Calculated properties

We ran r2SCAN meta-GGA on Rb₂RhC₂O₆ (C2/m, monoclinic) and found that its average volume per atom is 15.7 Å³ per atom.
When C₃₆H₂₄N₆O₈S₄Zn₂ (P-1, triclinic) is calculated with r2SCAN+rVV10, the average volume per atom is 11.2 Å³ per atom.
In the lab, PrV2O9I (Pbcm) shows a volume of 14.07 Å³/atom (100 K, diffraction). We ran r2SCAN meta-GGA on PrV₂O₉I (Pbcm, orthorhombic) and found that its average volume per atom is 14.3 Å³ per atom.
We ran r2SCAN meta-GGA on Pu₂MnCuO₈ (Cmmm, orthorhombic) and found that its average volume per atom is 12.0 Å³ per atom.
We ran r2SCAN+rVV10 on CaLiBr₃ (P2₁/m, monoclinic) and found that its average volume per atom is 28.9 Å³ per atom.
When SnAl₅Sr₃Ba₂ (P-6m2, hexagonal) is calculated with r2SCAN meta-GGA, the average volume per atom is 30.2 Å³ per atom.
When Mn₂CaRb₃Cl₉ (P-3m1, trigonal) is calculated with r2SCAN+U+rVV10, the average volume per atom is 27.0 Å³ per atom.
We ran r2SCAN+rVV10 on NpPtRbS₃ (Cmcm, orthorhombic) and found that its average volume per atom is 24.2 Å³ per atom.